How well do first-principles methods describe Dy4Ni2InGe4 (C2/m)?

Volume: calculated: DFT (r2SCAN) 19.62 Å³/atom; DFT (PBE) 19.98 Å³/atom | lab: 19.69 Å³/atom (293 K, diffraction)